Crystal & Symmetry & Case & measured & Theory & Remark & Result \\
\hline
rhombohedral CdB$_2$PbO$_6$ & R$\bar{3}$ & +1.2% biaxial strain in the (10-10) plane & - & r2SCAN meta-GGA & - & softest optical mode frequency at q = 0 (negative if unstable) 113.6 1/cm; direction-averaged optical dielectric constant 4.118; directionally averaged long-wavelength refractive index 2.029 \\
C11b Cr$_2$Al & - & -1.6% biaxial strain in the (110) plane & - & MS2 & - & theoretical energy band gap 0.00 eV \\
MoRuIrO6 & P3m1 & -0.5% biaxial strain in the (0001) plane & - & HSE12s & - & theoretical energy band gap 0.00 eV \\
InGaAl2N4 & C2/m & at 8 GPa & - & r2SCAN meta-GGA & - & volume per atom 9.4 A^3/atom \\
rhombohedral Sn$_5$SSe$_3$Te & R3m & -1.5% uniaxial strain along [0001] & - & r2SCAN meta-GGA & - & strain energy 5.065 meV per atom; tension-positive uniaxial stress 0.799 GPa \\
tetragonal ZrMo$_2$CN$_2$ & I4mm & - & - & DFT-LDA & - & theoretical energy band gap 0.00 eV \\
D022 TaNi3 & I4/mmm & - & volume 12.26 Å³/atom (diffraction) & HISS & - & volume per atom 11.8 A^3/atom \\
cubic Laves phase NbCr$_2$ & - & - & - & r2SCAN meta-GGA & - & density of states within about 0.2 eV of the Fermi energy 0.996 states/eV per atom \\
rhombohedral RbCd$_2$BO$_3$Br$_2$ & R32 & - & - & DFT (PBEsol) & - & elastic stiffness constant C$_{13}$ 16.31 GPa; elastic stiffness constant C$_{33}$ 21.81 GPa; elastic stiffness constant C$_{44}$ 3.91 GPa; Hill-averaged Poisson ratio 0.353; longitudinal wave velocity of the polycrystalline aggregate 3.083 km s⁻¹; aggregate shear-wave velocity V$_S$ 1.470 km s⁻¹ \\
YTlSSe & P-6m2 & -2.4% uniaxial strain along [0001] & - & PET-MAD-S 1.6 (machine-learned potential) & without LO-TO splitting & maximum zone-center phonon frequency (no LO-TO splitting) 275 1/cm \\
orthorhombic indium tin fluoride (InSnF$_5$) & Immm & - & - & DFT (PBEsol) & - & total (electronic + ionic) dielectric constant 10.9 \\
cubic intermetallic MnCo$_2$Al & Fm$\bar{3}$m & -0.8% biaxial strain in the (001) plane & - & DFT-LDA & - & density of states within about 0.2 eV of the Fermi energy 0.551 states/eV per atom; mean magnitude of the group velocity on the Fermi surface 1.550 10⁵ m/s; spin polarization P close to the Fermi level 85.71 %; maximum local spin moment 2.483 μB \\
trigonal hafnium oxide (HfO$_2$) & P$\bar{3}$m1 & - & HfO2 (P21/c): highest zone-centre phonon 773 cm⁻¹ (Raman scattering) & rVV10 & without LO-TO splitting & maximum zone-center phonon frequency (no LO-TO splitting) 542 1/cm \\
tetragonal YScSbAsO$_8$ & I$\bar{4}$m2 & - & - & r2SCAN meta-GGA & - & formation energy per atom -2.45 eV atom⁻¹ \\
tetragonal CaPd$_2$PSb & I4mm & - & - & DFT (PBEsol) & - & basal-plane ρλ 17.34 10⁻¹⁶ Ω m²; product of resistivity and electron mean free path along the c direction 11.86 10⁻¹⁶ Ω m²; Hill-averaged Poisson ratio 0.364; longitudinal wave velocity of the polycrystalline aggregate 4.441 km s⁻¹; aggregate shear-wave velocity V$_S$ 2.054 km s⁻¹; Debye temperature from elastic constants 257.3 K \\
Ag2Cu3Ge & R-3m & - & - & r2SCAN meta-GGA & - & volume per atom 14.1 A^3/atom \\
Cd3HgZn2Se6 & Cm & - & - & DFT-LDA & - & volume per atom 25.6 A^3/atom \\
tetragonal manganese phosphide (Mn$_2$P) & P4/nmm & on the lattice of Mn2As & - & HSE06 hybrid DFT & without LO-TO splitting & maximum zone-center phonon frequency (no LO-TO splitting) 248 1/cm \\
tetragonal sodium indium tin oxide (NaInSnO$_4$) & I$\bar{4}$ & - & - & r2SCAN meta-GGA & - & formation energy per atom -1.60 eV atom⁻¹ \\
monoclinic Lu$_4$S$_4$TeSe & C2/m & on the lattice of Y4S4TeSe & - & MGGAC & - & theoretical smallest direct gap 2.893 eV \\
cubic potassium sodium antimonide (K$_2$NaSb) & F$\bar{4}$3m & - & - & HSE06 hybrid DFT & - & theoretical energy band gap 1.27 eV \\
orthorhombic barium calcium sulfide (BaCa$_2$S$_3$) & Immm & - & - & DFT (PBEsol) & - & bulk modulus K 54 GPa \\
monoclinic strontium magnesium lead sulfide (Sr$_2$MgPbS$_4$) & P2/m & - & - & mBEEF & - & orientationally averaged effective hole mass (harmonic average) 0.623 m_e \\
3C-SiC & F$\bar{4}$3m & +4.5% biaxial strain in the (111) plane, other dimensions held & - & GAM & - & strain energy 68.47 meV per atom; average in-plane normal stress (+ tensile, − compressive) 21.84 GPa \\